Calculated properties

CoNiW2 (Pmmm, #47)
functional: PW91
density of states within about 0.2 eV of the Fermi level: 0.734 states/eV per atom
mean Fermi velocity: 3.760 10⁵ m/s

Cl3Cs2I3Ni2 (Cm, #8), ISPIN = 1
functional: PBEsol
theoretical band gap: 0.00 eV

S3SeSnTi (P3m1, #156)
functional: r2SCAN+rVV10
lowest optical phonon at the zone centre (negative if imaginary): 27.20 cm⁻¹

GeO4Si (R-3m, #166)
functional: r2SCAN
remark: doubtful: it includes the strain energy of another functional's geometry
formation energy: -2.30 eV/atom

NiO2, 2D slab, in-plane strain: -1.5%, biaxial
functional: PW91
electron affinity: 6.88 eV

SrCaRu2O6 (Imm2), -1% uniaxial strain along [100]
functional: PBEsol
volume: 11.6 Å³/atom

HfN4Ti2Zr (Cccm, #66)
functional: PBE
volume: 10.8 Å³/atom

zinc-blende GaAs (F-43m), +2% uniaxial strain along [110]
functional: SevenNet-0 (machine-learned potential)
remark: without LO-TO splitting
highest zone-center phonon frequency: 216 cm-1
lab value: unstrained GaAs (F-43m): highest zone-centre phonon = 269.1 cm⁻¹ (polycrystal, 295 K, micro-Raman)

Al4GaInN6 (Cm, #8)
functional: PBEsol
formation energy: -1.08 eV/atom

AlGa2P3 (P3m1, #156)
functional: PBE
formation energy: -0.49 eV/atom

Ge3Si5 (Cm, #8)
functional: r2SCAN
hole mass (harmonic mean over directions): 0.161 m_e

HfSi6Ti4Zr5 (Amm2, #38)
functional: PET-OMAD-S (machine-learned potential)
remark: without LO-TO splitting
highest zone-center phonon frequency: 364 cm-1